DFT results

WC predicts that CaCuGaP2 (I-4m2) has a cell volume per atom of 18 Å3/atom.

WC predicts that B2AsSb (P-4m2, No. 115) has a cell volume per atom of 16 Å3/atom.

PET-OMAD-S (machine-learned potential) predicts that La2Pt3Pd3 (P-4m2, No. 115) (+1% (100) biaxial strain) has a cell volume per atom of 19 Å3/atom.

GFN1-xTB (tight binding) predicts that tungsten (Fm-3m, No. 225) has a cell volume per atom of 17 Å3/atom. As measured, W (Im-3m) has a volume of 15.85 Å³/atom (298 K, diffraction).

PBEsol predicts that Sc2YAlO6 (P-6m2, No. 187) has a cell volume per atom of 12 Å3/atom.

PBEsol predicts that Cd2HgSTe2 (Imm2, No. 44) (+0.8% uniaxial strain parallel to [001]) has a cell volume per atom of 31 Å3/atom.

PBEsol gives K2TaNbO6 (P4/mmm, No. 123) (+2% (001) biaxial strain) a cell volume per atom of 13 Å3/atom.

PET-OMat-S (machine-learned potential) gives HfBrCl (P4/nmm) a cell volume per atom of 23 Å3/atom.

PBE predicts that CoNiCu (P3m1, No. 156) has a cell volume per atom of 11 Å3/atom.

PBE predicts that TaInS2 (P-6m2) has a cell volume per atom of 22 Å3/atom.

rev-vdW-DF2 predicts that Hg2SeTe (R3m) has a cell volume per atom of 33 Å3/atom.

SevenNet-0 (machine-learned potential) predicts that Al5P4As (I-4m2, No. 119) has a cell volume per atom of 21 Å3/atom.